Calculated properties

Calculations on SiC (silicon carbide) in P6̄m2 with PET-OMat-S (machine-learned potential) yield a volume per atom of 9.1 Å^3/atom. Measurements on SiC (24-layer polytype, R3m) find a volume of 10.37 Å³/atom (diffraction). With DFT-PBEsol, we obtain for zinc-blende gallium phosphide in F4̄3m ((001) biaxial strain, ε = -0.75%) a mass density of 4.201 g/cm3, an avg. NN distance rNN of 2.347 Å, a distance from gallium to the closest atom in its first coordination shell of 2.347 Å, a distance from gallium to the furthest atom in its first coordination sphere of 2.347 Å and an out-of-plane strain ε⊥ for the (001) orientation of 0.667 %. In experiments on unstrained GaP (F-43m), the density is 4.13 g/cm³ (theoretical density). With HSEsol, we obtain for BeZnS₂ in P4̄m2 (-3.6% uniaxial deformation along [100]) a computed energy gap of 3.58 eV. With PET-OMAD-S (machine-learned potential), we obtain for CaPb₂Bi₂ in P3̄m1 a volume per atom of 34.5 Å^3/atom. Calculations on antifluorite magnesium silicide ((110) biaxial strain, ε = -1%) with DFT-HSE06 yield a computed energy gap of 0.49 eV. In experiments on unstrained Mg2Si (Fm-3m), the band gap is 0.77 eV (extrapolated to 0 K). Calculations on B1 calcium telluride ((111) biaxial strain, ε = -3%) with GW (G0W0 from PBE) yield a computed Eg^dir of 3.680 eV. Calculations on Ge₅Si in P3m1 ((112̄0) biaxial strain, ε = +2.25%) with PET-OMAD-S (machine-learned potential) yield a volume per atom of 23.0 Å^3/atom. With DFT-PBEsol, we obtain for Cd₂STe in R3m (remark: without LO-TO splitting) a top zone-centre optical mode of 258 1/cm.